DFT results

Within DFT-r2SCAN, tetragonal Cs2NiO2 (space group I4/mmm, No. 139) is found to have a theoretical band gap of 1.9 eV.

LiTaO3 (space group R-3c) was studied in mBJ, where its hole mass (harmonic mean over directions) equals 2.215 m_e.

HfZr3O8 (space group P2) was studied in SevenNet-0 (machine-learned potential), where its energy of formation equals -3.4 eV/atom.

CuInTe2 (space group C2/m) (-1% biaxial strain in the (100) plane) was studied in PBE+D4, where its density of states within about 0.2 eV of the Fermi level equals 0.622 states/eV per atom, its mean Fermi velocity equals 6.105 10⁵ m/s, its energy relative to the unstrained cell equals 1.104 meV/atom and its mean in-plane stress, positive in tension equals -0.800 GPa.

Within LAK, GaAlAs2 (space group P3m1) (+3.6% biaxial strain in the (0001) plane) is found to have a mean electron mass of 0.15 m_e.

orthorhombic KScZr2O6 (space group Pmm2, No. 25) (under 12 GPa) was studied in DFT-PBEsol, where its mean electron mass equals 0.72 m_e.

Within DFT-PBEsol, trigonal HfSnS2Se2 (space group P3m1, No. 156) is found to have a hole mass (harmonic mean over directions) of 0.364 m_e.

wolframite-type iron(III) niobate was studied in CHGNet 0.3.0 (machine-learned potential) (remark: not the ground state), where its volume equals 11 Å³/atom. In the lab, it shows a volume of 10.82 Å³/atom (diffraction).

Within GW (G0W0 from PBEsol), cubic Be4TeO7 (space group F-43m, No. 216) (under 12 GPa) is found to have a theoretical band gap of 4.7 eV.

CaBe2Ge2-type SrPt2As2 (+0.75% [100] uniaxial strain) was studied in DFT-PBEsol (remark: doubtful: the k-mesh, or the interpolation on it, may be too coarse), where its density of states within about 0.2 eV of the Fermi level equals 0.618 states/eV per atom.

Within DFT-PBE, brookite titanium dioxide (space group Pbca, No. 61) (sheared by +1.8% between the [010] and [001] axes) is found to have a theoretical band gap of 2.4 eV. In experiments on unstrained TiO2 (brookite, Pbca), the band gap is 3.2 eV.

Within optB88-vdW, orthorhombic ordered W0.25Mo0.75Se2 (space group Imm2, No. 44) (+1.6% (010) biaxial strain) (remark: doubtful) is found to have a mean electron mass of 0.59 m_e.